DFT results

With PBEsol, we obtain for orthorhombic SrTaNO$_2$ (#46) (biaxially strained by -4.5% in the (001) plane) a volume of 12.5 Å³/atom.

With r2SCAN, we obtain for tetragonal TaMn$_2$In (#123) (alternating spin-up and spin-down (001) planes) a volume of 16.5 Å³/atom.

With LDA, we obtain for C29H23OP (Cc) (at 0.5 GPa) a volume of 9.1 Å³/atom. Experimentally, C29H23OP (Cc) at ambient pressure has a volume of 10.57 Å³/atom (273 K, diffraction).

With PBEsol, we obtain for Rh3IrAl4 (P4/mmm) a volume of 13.2 Å³/atom.

With PBEsol, we obtain for tetragonal Ti$_4$FeRh (#123) a volume of 14.3 Å³/atom.

Calculations on orthorhombic V$_6$ReMn (#65) with PBEsol yield a volume of 12.7 Å³/atom.

With SevenNet-0 (machine-learned potential), we obtain for Ga4AlBAs6 (P3m1) (+1% biaxial strain in the (11-20) plane) a volume of 22.1 Å³/atom.

Calculations on La2YBiTe2 (Imm2) (-1.2% uniaxial strain along [001]) with HSE06 yield a volume of 32.9 Å³/atom.

With PBEsol, we obtain for trigonal Ga$_3$Al$_3$P$_4$N$_2$ (#156) (biaxially strained by -3.6% in the (11$\bar{2}$0) plane) a volume of 16.1 Å³/atom.

Calculations on FeMnCo2Pt8 (P-31m) with MACE-MPA-0 (machine-learned potential) yield a volume of 14.6 Å³/atom.

Calculations on rhombohedral CaAu$_4$In$_2$Sn (#166) with HSE03 yield a volume of 21.7 Å³/atom.

With CHGNet 0.3.0 (machine-learned potential), we obtain for trigonal CuMoF$_6$ (#147) a volume of 14.3 Å³/atom.

With PBEsol, we obtain for monoclinic Mg$_6$S$_2$Se$_3$Te (#6) a volume of 25.9 Å³/atom.

Calculations on cubic manganese aluminum (#221) (uniaxial strain ∥ [111]: -1.5%) with TM yield a volume of 12.4 Å³/atom.

Calculations on Sr2In2Se5 (Ima2) with PBEsol yield a volume of 29.0 Å³/atom.

With r2SCAN+D3(BJ), we obtain for trigonal HfTaSnTe$_6$ (#156) a volume of 30.2 Å³/atom.

Calculations on orthorhombic CaMgSn$_2$O$_6$ (#31) with rigid-ion Morse (force field) yield a volume of 11.7 Å³/atom.

Calculations on Be2CuScTe4 (Fmm2) with PBEsol yield a volume of 25.6 Å³/atom.

With PBEsol, we obtain for monoclinic MnAu$_3$Cd (#11) a volume of 16.9 Å³/atom.

With r2SCAN, we obtain for tetragonal Zr$_4$GaSi (#97) (at 3 GPa) a volume of 19.4 Å³/atom.

Calculations on tetragonal FeCoNi$_6$ (#123) with r2SCAN yield a volume of 10.8 Å³/atom.

Calculations on CrMoF6 (R-3) with PBEsol yield a volume of 12.6 Å³/atom.

Calculations on orthorhombic La$_2$NiFeSi$_4$ (#38) with PET-OMat-S (machine-learned potential) yield a volume of 18.1 Å³/atom.

With PBEsol, we obtain for orthorhombic Cd$_2$LaRh (#63) a volume of 21.8 Å³/atom.

With r2SCAN, we obtain for Sr2ZrIrO6 (C2/m) (at 6 GPa) a volume of 12.7 Å³/atom.

With r2SCAN, we obtain for NbMo3CN3 (P3m1) (+1.6% biaxial strain in the (0001) plane) a volume of 10.6 Å³/atom.

Calculations on PtTe2 (P-3m1) (-1% biaxial strain in the (0001) plane) with PBEsol (remark: doubtful: it relaxed to a cell whose proportions differ from the given one's by over 8%) yield a volume of 23.9 Å³/atom. When unstrained PtTe2 (P-3m1) is measured, the volume is 24.43 Å³/atom (diffraction).

With PBEsol, we obtain for CoNi3 (P-6m2) (+0.5% biaxial strain in the (0001) plane) a volume of 10.4 Å³/atom.

Calculations on 1T-zirconium ditelluride with LDA yield a volume of 27.7 Å³/atom.

With EAM (force field), we obtain for rhombohedral Ta$_8$Co$_3$NiAl$_{12}$ (#166) (at 2.5 GPa) (remark: doubtful: it relaxed to a cell whose proportions differ from the given one's by over 8%) a volume of 15.7 Å³/atom.

Calculations on Rh2 Si2 U1 (I4/mmm) with PBEsol yield a volume of 15.7 Å³/atom. When it is measured, the volume is 15.94 Å³/atom (diffraction).

With PET-OMat-S+D3(BJ) (machine-learned potential), we obtain for triclinic C$_{18}$H$_{22}$Al$_2$O$_4$Se$_2$ (#2) a volume of 10.6 Å³/atom. Experiment gives it a volume of 11.39 Å³/atom (163 K, diffraction).